hexagonal Tl$_{3}$Ho$_{5}$(10-12) (space group P6$_{3}$/mcm) / r2SCAN / work function: 3.7 eV
orthorhombic AlFeMn$_{2}$(112) (space group Imm2) / RPBE / adsorption energy of whole N2 in RPBE: -0.44 eV
B2CS (space group P-4m2) / r2SCAN+rVV10 / volume: 9 Å³ per atom
tetragonal Zr$_{2}$HfSi$_{2}$(001) (space group P4/mbm) / r2SCAN (remark: on the Zr side of (001), C next to Zr, H to Hf and Zr) / energy of CH4's fragments side by side in r2SCAN: -1.39 eV
cubic SnIn$_{4}$Se$_{4}$ (space group Pa-3), Cu$_{\mathrm{i}}$ / a hydrogen-like model (on r2SCAN's band mass) (remark: a hydrogen-like estimate) / defect's donor level, below the conduction-band bottom: 0.01 eV / defect's deepest level, from the nearer band edge: 0.01 eV
Sr6ScAl(BO3)6 (space group R-3) / HSE06 / calculated least direct gap: 6.92 eV
tetragonal Nb$_{5}$Si$_{3}$ (space group I4/mcm) / r2SCAN+rVV10 / elongation of the equilibrium shape: 1.02 / flatness of the equilibrium shape: 1 / share of the equilibrium shape on its main form of face: 43.9 % / mean surface energy of the equilibrium shape: 2.74 J/m² / formation energy of a 5 nm particle: -0.411 eV per atom / sphericity of the equilibrium shape: 0.97
monoclinic Cu$_{3}$POSe$_{3}$ (space group Cm), Si$_{\mathrm{Se}}$ / r2SCAN, against HSE06's band edges / defect's acceptor level, above the valence-band top: 0.75 eV / defect's deepest level, from the nearer band edge: 0.52 eV
Ag2HgSnSe4 (space group Pmn21), neutral Se vacancy / r2SCAN+rVV10 / change of the net moment by a vacancy: 0.00 μB
trigonal Ta$_{3}$HfC$_{2}$ (space group P-3m1) / r2SCAN / energy of formation: -0.6 eV per atom
orthorhombic MgLa$_{6}$Si$_{2}$ (space group Immm) / r2SCAN / net moment: 0.1 μB per atom
orthorhombic ZnSrO$_{2}$ (space group Pnma) / HSE06 / calculated band gap: 3.8 eV [experimental value: ZnSrO2 (Pnma): band gap 3.95 eV (nanostructure, optical absorption edge)]
monoclinic GdNa$_{3}$I$_{6}$ (space group P2$_{1}$/c) / r2SCAN+rVV10 / calculated band gap: 2.5 eV
hexagonal MoTaSe$_{2}$S$_{2}$ (space group P-6m2) / r2SCAN+D4 / density: 6.75 g/cm³ / energy above competing phases: -2 meV/atom / states at Fermi level: 0.37 per eV per atom
TiNbSbO6 (space group P-1), start: r²SCAN / GW (G0W0 from r2SCAN) / calculated band gap: 3.9 eV
tetragonal Ga$_{5}$AgSe$_{8}$ (space group P-42m) / DD-RSH-CAM with spin-orbit coupling / calculated band gap: 1.8 eV